Q: What does r2SCAN+D3(BJ) give for VCa5O6 (C2/m, No. 12) (uniaxial [010] strain of -2%) (remark: not the ground state)?
A: The total magnetic moment per atom is 0.25 μB per atom.

Task: estimate the PET-MAD-S 1.6 (machine-learned potential) result for ZrHfCS (P63mc, No. 186).
Answer: formation energy from the elements -1.57 eV/atom

Task: estimate the r²SCAN result for Cu3Pd (I4/mmm, No. 139).
Answer: N(E) within ~0.2 eV of EF 0.315 states/eV per atom, mean Fermi speed 8.347 10⁵ m/s, direction-averaged Drude plasma frequency 7.260 eV, basal-plane Drude plasma energy ħω_p 7.032 eV, Drude plasma energy ħω_p along the c axis 7.696 eV and ⟨ρλ⟩ (orientational average) 8.693 10⁻¹⁶ Ω m²

Task: estimate the PET-OMat-S (machine-learned potential) result for AlPdZrMg (F-43m, No. 216).
Answer: lowest zone-centre optic mode frequency (negative when imaginary) 100.5 1/cm

Q: What does GGA-PBEsol give for ordered Ca0.25Sr0.75S (P4/mmm, No. 123) (remark: doubtful)?
A: The electron band mass is 0.40 m_0.

Q: What does GGA-PBEsol give for NbCuAg (P63/mmc)?
A: The lowest zone-centre optic mode frequency (negative when imaginary) is 86.48 1/cm.

Q: What does SOGGA give for AgAlS2 (P3m1)?
A: The calculated Eg^dir is 1.899 eV.
Measurements on AgAlS2 (chalcopyrite, I-42d) find a band gap of 3.13 eV.

Q: What does DFT-LDA give for CsAgSn2O3 (C2)?
A: The calculated E_gap is 1.10 eV.

Task: estimate the GGA-PBEsol result for PbVO2 (R-3m, No. 166) (uniaxial [11-20] strain of -1%).
Answer: N(E) within ~0.2 eV of EF 0.929 states/eV per atom, mean Fermi speed 2.249 10⁵ m/s, spin polarisation in the vicinity of the Fermi level 89.51 %, largest on-site spin moment 1.479 μ_B, strain-induced change in total energy -0.575 meV/atom and applied uniaxial stress (σ > 0 for tension) -0.193 GPa

Q: What does DFT-LDA give for WZrTiN3 (P-6, No. 174) (with the lattice vectors of TiNbWN3)?
A: The calculated E_gap is 0.00 eV.

Task: estimate the GGA-PBEsol result for In3Ga2AsP4 (R3m).
Answer: lowest zone-centre optic mode frequency (negative when imaginary) 36.90 1/cm, Tr(κL)/3 at 300 K 18.97 W m-1 K-1, κL (⊥ c, 300 K) 21.05 W m-1 K-1 and orientation-averaged phonon thermal conductivity at 300 K for isotopically pure material 19.19 W m-1 K-1

Task: estimate the r²SCAN result for CuBiO4 (Cmmm, No. 65) (+0.5% (001) biaxial strain).
Answer: lowest zone-centre optic mode frequency (negative when imaginary) 125.0 1/cm

Q: What does r2SCAN+D3(BJ) give for rhombohedral arsenic tritelluride (+1.6% (0001) biaxial strain) (remark: without LO-TO splitting)?
A: The highest optical phonon frequency at Γ is 199 1/cm.
Measurements on unstrained As2Te3 (R-3m) find a highest zone-centre phonon of 198.3 cm⁻¹ (powder, 295 K, Raman scattering).

Q: What does GGA-PBEsol give for SnGa2Cu2 (P-3m1, No. 164)?
A: The average volume per atom is 17.2 Å^3/atom.

Q: What does BLYP give for Al2NiPt (Fm-3m, No. 225)?
A: The N(E) within ~0.2 eV of EF is 0.399 states/eV per atom and the mean Fermi speed is 8.006 10⁵ m/s.

Q: What does HSE give for Mo4W5 (I4/mmm, No. 139) (10 GPa)?
A: The N(E) within ~0.2 eV of EF is 0.365 states/eV per atom.